Simulation summary

compound & space group & case & theory & remark & result & experimental value \\
\hline
CaCu5-type LaCo$_5$ & - & -0.5% uniaxial strain along [1-100] & MACE-MPA-0 (machine-learned potential) & - & volume 15 Å³/atom & unstrained LaCo5 (P6/mmm): volume = 14.96 Å³/atom (diffraction) \\
TaNb$_2$Ru$_9$ & Cmmm & +1.6% biaxial strain in the (100) plane & GGA-PBEsol & - & volume 15 Å³/atom & - \\
Cu2GaAlO4 & P-3m1 & - & PBE+U & - & calculated band gap 1.8 eV & CuAl0.5Ga0.5O2 (alloy, R-3m): band gap = 2.84 eV (optical absorption) \\
LiBrF & I4/mmm & - & DFT-LDA & - & volume 16 Å³/atom & - \\
W3MoO12 & Amm2 & -2% uniaxial strain along [100] & GGA-PBEsol & - & calculated smallest direct gap 0.322 eV & - \\
KInHf$_2$O$_6$ & P4/mmm & at 7.5 GPa & r²SCAN & - & lattice constant a 4.006 Å; lattice constant c 8.007 Å; density 7.843 g/cm³; mean distance to the nearest neighbour 2.151 Å; shortest distance from In to its first shell of neighbours 2.613 Å; longest distance from In to its first shell of neighbours 2.833 Å & - \\
rock-salt SrS & Fm-3m & at 6 GPa & TPSS & - & calculated band gap 2.4 eV & SrS (Fm-3m) at ambient pressure: band gap = 4.1 eV \\
6H-ZnS & P63mc & started as P63mc & r²SCAN & - & formation energy -1.0 eV/atom & ZnS (phase not stated): formation enthalpy = -206 kJ/mol (298 K) \\
TiTa & P3m1 & at 6 GPa & GGA-PBE & - & density of states within about 0.2 eV of the Fermi level 1.381 states/eV per atom & - \\
AlB$_3$As$_4$ & Imm2 & - & MACE-MPA-0 (machine-learned potential) & doubtful: it includes the strain energy of another functional's geometry & formation energy 0.5 eV/atom & - \\
NbV$_3$S$_4$Se$_4$ & P3m1 & on the lattice of NbMo3S4Se4 & PBE+D3(BJ) & - & density of states within about 0.4 eV of the Fermi level 0.500 states/eV per atom; spin polarisation near the Fermi level -10.30 %; largest spin moment on one atom 0.828 μB & - \\
CaHf$_2$O$_5$ & Cmcm & +1.5% biaxial strain in the (001) plane & r²SCAN & - & mean electron effective mass 1.68 m_e & - \\
SnGe$_4$SeTe$_4$ & Cm & -2% biaxial strain in the (100) plane & r²SCAN+rVV10 & - & mean electron effective mass 0.19 m_e & - \\
In$_4$Se$_3$S & P3m1 & - & HSE06@PBE & - & calculated smallest direct gap 1.077 eV & - \\
PbSi$_4$C$_7$ & P-6 & at 2 GPa & PBE+D3(BJ) & - & change in volume -4.226 % & - \\
Sn$_3$Se$_2$Te & Immm & - & GGA-PBE & - & volume 29 Å³/atom & - \\
Fe$_3$PtNi$_8$ & Pmmm & +3% biaxial strain in the (001) plane & GGA-PBEsol & - & lattice constant a 3.649 Å; lattice constant b 3.651 Å; lattice constant c 10.17 Å; density 10.20 g/cm³; mean distance to the nearest neighbour 2.472 Å; shortest distance from Pt to its first shell of neighbours 2.556 Å & - \\
Li4Mg2SiSn & Cmm2 & - & WC & doubtful: it includes the strain energy of another functional's geometry & formation energy -0.3 eV/atom & - \\
TiHfCN & P4/mmm & -1% biaxial strain in the (001) plane & GGA-PBE & - & lowest optical phonon at the zone centre (negative if imaginary) 221.1 cm⁻¹ & - \\
Rb$_2$AgPO$_4$ & P2$_1$/m & - & vdW-DF & doubtful & hole mass (harmonic mean over directions) 2.274 m_e & - \\
AuBiTe$_2$O$_8$ & P2 & - & LAK & doubtful: the cell's symmetry or starting geometry may have kept it from a lower structure & calculated smallest direct gap 1.516 eV & - \\
WMoO$_6$ & P4/mmm & at 6 GPa & PET-OMat-S (machine-learned potential) & - & lowest optical phonon at the zone centre (negative if imaginary) -270.6 cm⁻¹ & - \\
hexagonal Mn$_5$Si$_3$ & - & - & GGA-PBEsol & doubtful: it includes the strain energy of another functional's geometry & formation energy -0.4 eV/atom & formation enthalpy = -48 kcal/mol (D88, 298 K) \\
SnSeTe & P3m1 & -1.5% uniaxial strain along [1-100] & PBE+D3(BJ) & - & volume 27 Å³/atom & - \\
CSi$_2$O$_6$ & C222 & - & B3LYP & - & calculated smallest direct gap 8.177 eV & - \\
TaHfC & P3m1 & - & r²SCAN & - & calculated band gap 0.0 eV & - \\
Cd$_3$HgTe$_2$Se$_2$ & Pm & - & PET-OMAD-S (machine-learned potential) & without LO-TO splitting & highest zone-center phonon frequency 178 cm-1 & - \\
ZrHfSi$_4$ & C2/m & - & GGA-PBEsol & - & calculated band gap 0.0 eV & - \\
HfGeSi$_2$O$_8$ & Pm & - & GGA-PBEsol & - & density 6.449 g/cm³; mean distance to the nearest neighbour 1.838 Å; lattice constant a 4.384 Å; lattice constant b 2.868 Å; lattice constant c 8.915 Å; β of the conventional cell 90.00 ° & - \\
AuCuIn & F-43m & on the lattice of AuAgIn & RPBE & - & density of states within about 0.2 eV of the Fermi level 0.461 states/eV per atom & - \\
Ge$_2$ZrSiO$_6$ & P4/mmm & - & GGA-PBEsol & doubtful & hole mass (harmonic mean over directions) 1.468 m_e & - \\
alpha-quartz SiO$_2$ & - & +2% biaxial strain in the (0001) plane & GGA-PBE & - & static dielectric constant 5 & unstrained SiO2 (quartz, P3121): static permittivity = 4.52 \\